Computed values

Cu2ZnSnSSe3 in No. 1, -1.5% [001] uniaxial strain by PET-MAD-S 1.6+D3(BJ) (machine-learned potential) -> mean atomic volume 22 Å3/atom
Al2W2O7 in C2/m, at 5 GPa by DFT-PBEsol -> mean atomic volume 10 Å3/atom
Sn2H2Cl4 in No. 14 by r²SCAN+rVV10 -> mean atomic volume 25 Å3/atom
La2Pd4In3Si in P-4m2 by HISS -> mean atomic volume 22 Å3/atom
Sn4Si9C in Cm by HISS+SOC -> mean atomic volume 21 Å3/atom
Ti2IrSi2 in No. 127 by TM -> mean atomic volume 14 Å3/atom
ZrTa2SiC4 in No. 160 by DFT-PBEsol -> mean atomic volume 11 Å3/atom
Sr6Pt2Au in P-31m by DFT-PBEsol -> mean atomic volume 37 Å3/atom
NiGaSe2 in No. 31 by DFT-PBEsol -> mean atomic volume 21 Å3/atom
AuSnBi in No. 166 by rVV10 -> mean atomic volume 30 Å3/atom
CI4 in No. 15, under an applied pressure of 8 GPa by r²SCAN+D3(BJ)-ATM -> mean atomic volume 27 Å3/atom
Rh5Pt in No. 65 by DFT-PBEsol -> mean atomic volume 14 Å3/atom
NiAs-type BaO, -2.4% isotropic strain within the (11-20) plane by DFT-PBEsol -> mean atomic volume 19 Å3/atom
TiVCrN3 in No. 156 by SCAN (remark: doubtful) -> mean atomic volume 9 Å3/atom
Ir2NiAg3 in No. 12 by DFT-PBEsol -> mean atomic volume 15 Å3/atom
rutile SnO2 in No. 136 by LAK -> mean atomic volume 12 Å3/atom; vs lab value: volume 11.92 Å³/atom (diffraction)
cubic CaVO3 by SevenNet-l3i5 (machine-learned potential) -> mean atomic volume 11 Å3/atom
WMoAs2Br2 in No. 156, +2% isotropic strain within the (0001) plane by rev-vdW-DF2 -> mean atomic volume 21 Å3/atom
CaS2 in No. 33 by vdW-DF-C09 -> mean atomic volume 22 Å3/atom
CoCu2Ti4 in No. 166 by DFT-HSE06 -> mean atomic volume 15 Å3/atom
Cu2GeSeS2 in No. 9 by DFT-PBEsol -> mean atomic volume 19 Å3/atom
Pd3Se2 in No. 155 by optB86b-vdW -> mean atomic volume 19 Å3/atom
Mn4AuC2As in No. 187 by vdW-DF-cx -> mean atomic volume 11 Å3/atom
pyrochlore Y2Ru2O7, -0.5% [001] uniaxial strain by DFT-r2SCAN -> mean atomic volume 12 Å3/atom
TiNiAl4 in P-1 by SevenNet-0 (machine-learned potential) -> mean atomic volume 15 Å3/atom
C4H6Cl10Ge4 in P-1, +1% uniaxial strain along [010] by r²SCAN+D3(BJ) -> mean atomic volume 19 Å3/atom
NbWMoSe6 in P3m1 by r²SCAN+rVV10 -> mean atomic volume 21 Å3/atom
Ti2Si2MoC5 in No. 156, P3m1 ordering, 25% unlike pairs by DFT-r2SCAN -> mean atomic volume 12 Å3/atom
YWN3 in No. 15, under an applied pressure of 7.5 GPa by DFT-PBEsol -> mean atomic volume 13 Å3/atom
COS in No. 160, under an applied pressure of 4 GPa by MACE-MPA-0+D3(BJ) (machine-learned potential) -> mean atomic volume 18 Å3/atom
Si2GeSn in Pmm2 by DFT-r2SCAN -> mean atomic volume 24 Å3/atom
Zr3Fe8Zn in No. 160, without spin polarization by DFT-PBEsol -> mean atomic volume 13 Å3/atom